Calculated properties

Crystal  Space group  Case  lab value  Functional  Formation enthalpy [eV/atom]
SrFeSi2O6  P6_3/mcm  -  -  r2SCAN+U  -2.70
Sr3MgO4  Pnnm  -  -  r2SCAN+U  -2.87
Sr3ZrSe5  P2_1/c  -  -  r²SCAN  -2.08
wurtzite MgO  P6_3mc  -  MgO (Fm-3m): formation enthalpy -3.118 eV/atom (298 K, Kubaschewski thermochemical tables)  r2SCAN+U  -2.93
Y9C  P6_3/mcm  -  -  r²SCAN  -0.10
L12 Fe3Al  -  -  Fe3Al (Fm-3m): formation enthalpy -78 kJ/mol (assessed experimental data)  r²SCAN  -0.17
BiAl2Se5  R-3m  -  -  r2SCAN+rVV10  -0.57
Al3P3N8  P-1  no spin  -  HSE06  -0.95
SrMgH4  Cmc2_1  -  -  r²SCAN  -0.49
CaZrP2  R-3m  -  -  r²SCAN  -1.48
LiAlH4  Pban  -  LiAlH4 (P21/c): formation enthalpy -116.3 kJ/mol (298.15 K)  r²SCAN  -0.18
RbNa4Hf3Ti4Te14  P-3m1  -  -  r²SCAN  -0.99